Calculated properties

Ti2PdFeZn2In2 (P-4m2) by DFT-PBEsol => average volume per atom 15 Å³ per atom
brownmillerite Sr2In2O5 (Ima2), +1.2% biaxial strain in the (100) plane by DFT-r2SCAN => average volume per atom 16 Å³ per atom; vs experimental value: unstrained Sr2In2O5 (Ima2): volume = 15.46 Å³/atom (diffraction)
BiO2 (C2/c), -0.8% uniaxial strain along [100] by DFT-PBEsol => average volume per atom 14 Å³ per atom; vs experimental value: unstrained BiO2 (C2/c): volume = 13.98 Å³/atom (diffraction)
Hf2ZrGa3Al6 (Fmmm), +0.8% biaxial strain in the (001) plane by DFT-PBEsol => average volume per atom 17 Å³ per atom